Computed values

r²SCAN+D3(BJ) gives AlS6ScY2 (R3, #146) an orientationally averaged effective hole mass (harmonic average) of 0.548 m_e.
RS-DDH gives AlBGaInP4 (Pm, #6) (uniaxial [001] strain of -2.4%) a calculated direct gap Eg,dir of 1.166 eV.
rVV10 gives CoGaNi2 (P4/mmm, #123) (uniaxial [001] strain of -3%) a density of states N(E) averaged over approximately EF ± 0.2 eV of 1.177 states/eV per atom, a ⟨vF⟩ of 1.876 10⁵ m/s, a spin polarisation near the Fermi level of -77.16 %, a largest local magnetic moment (spin contribution) of 1.345 μB, a strain energy per atom of 3.616 meV atom⁻¹ and a σ (uniaxial, tension positive) of -3.156 GPa.
r²SCAN gives Sr2CdSe2F2 (P-4m2) (remark: doubtful: two programs disagree under PBEsol) an extraordinary minus ordinary refractive index of -0.177.
r²SCAN gives Cd3Mg2Se5 (I-4m2, #119) a bulk elastic modulus of 51 GPa.
LDA predicts that CdPbGe2P4 (I-4) (remark: doubtful: it includes the strain energy of another functional's geometry) has a formation energy per atom of 0.1 eV atom⁻¹.
PBEsol predicts that GeTa2 (I4/mcm, #140) has a density of states N(E) averaged over approximately EF ± 0.2 eV of 0.587 states/eV per atom, a Voigt–Reuss–Hill shear modulus of 96.14 GPa, a Young's modulus (Voigt–Reuss–Hill average) of 251.1 GPa, an elastic tensor component C11 of 318.3 GPa, an elastic tensor component C12 of 174.2 GPa and an elastic tensor component C13 of 168.0 GPa.
PBEsol+DMFT predicts that AgAuInPd (Pmmm, #47) has a maximum long-time d-shell magnetic moment in the paramagnetic phase of 0.015 μB, a largest instantaneous d-shell magnetic moment of 0.628 μB and a m*/m_band of 1.008.
rev-vdW-DF2 predicts that Mg5Y3 (I4/mmm, #139) has a formation energy per atom of -0.1 eV atom⁻¹.
r²SCAN+rVV10 predicts that MoS6Sn2 (R-3, #148) (remark: without LO-TO splitting) has a top zone-centre optical mode of 347 cm⁻¹.
When TaC (Fm-3m) is measured, the volume is 11.04 Å³/atom (diffraction). r²SCAN gives WC-type tantalum carbide a volume of 11 Å^3/atom.
MACE-MPA-0 (machine-learned potential) predicts that LuTaO4 (I-4m2) has a lowest ω_opt(Γ) (< 0 if imaginary) of 59.66 cm⁻¹.
Experiment gives unstrained HfB2 (P6/mmm) a volume of 9.90 Å³/atom (diffraction). OFR2 predicts that AlB2-type hafnium diboride (P6/mmm, #191) ((10-10) biaxial strain, ε = +2.25%) has a volume of 10 Å^3/atom.
HSE06+BSE predicts that Al2B3N5 (I-4m2, #119) has a binding energy E_bind of the lowest momentum-direct exciton of 0.372 eV and a 589 nm refractive index with excitonic contributions included of 2.115.
PET-OMat-S (machine-learned potential) predicts that Ru2Si2Zr (I4/mmm, #139) has an elastic tensor component C44 of 68.49 GPa, a ν_VRH of 0.316, a speed of sound (longitudinal, polycrystalline) of 6.258 km/s, a polycrystalline shear wave velocity of 3.243 km/s and a Debye temperature (elastic) of 431.6 K.
r²SCAN gives B6V2Zr (P6/mmm, #191) a volumetric mass density of 5.486 g cm⁻³, an average nearest-neighbour interatomic distance of 1.924 Å, a cell parameter a of 5.282 Å, a unit-cell parameter c of 3.232 Å and an average distance from the Zr site to its 12 nearest neighbors of 2.416 Å.